Calculated properties

DFT-LDA run on CrAs2Se6 in R3 (remark: doubtful: the run may have ended in a false, metastable or unconverged electronic or spin state) finished: magnetization M = 0.00 μ_B/atom
r2SCAN meta-GGA run on Ba2BiTaO6 in R-3, -2.4% uniaxial strain along [11-20], other dimensions held (remark: doubtful: the cells may differ in a second way, such as a distortion that only some of them made, so their differences needn't come from the stated change) finished: calculated bandgap energy = 2.67 eV [measured: Ba2BiTaO6 (R-3): band gap = 3.2 eV (film, 40 nm, optical absorption)]
r2SCAN+D3(BJ) run on hexagonal Sb2Si3S9 in P6_3/m, #176, -1% equibiaxial strain in (0001) finished: (0001) out-of-plane strain = 0.929 %
r2SCAN+rVV10 run on wolframite-type MgWO4 in P2/c, -0.5% biaxial strain in the (001) plane finished: effective mass of electrons = 2.43 m_e
DFT (PBEsol) run on PdAu2 in Cmcm finished: cell volume per atom = 16.1 Å³ per atom
r2SCAN meta-GGA run on Zr3TiC2Ge2 in P3m1 finished: cell volume per atom = 15.8 Å³ per atom
DFT (PBEsol) run on tetragonal Ba3In2O6 in I4/mmm, #139 finished: strong-absorption onset (α = 10 μm⁻¹) = 3.481 eV, R at 589 nm = 14.97 %, optical constant n at 589 nm = 2.235, 589 nm extinction coefficient = 0.219, optical constant n at 193 nm = 2.207, 193 nm extinction coefficient = 1.232
r2SCAN+D3(BJ) run on triclinic C10H12P2O8S2 in P-1, #2 finished: formation energy from the elements = -0.35 eV per atom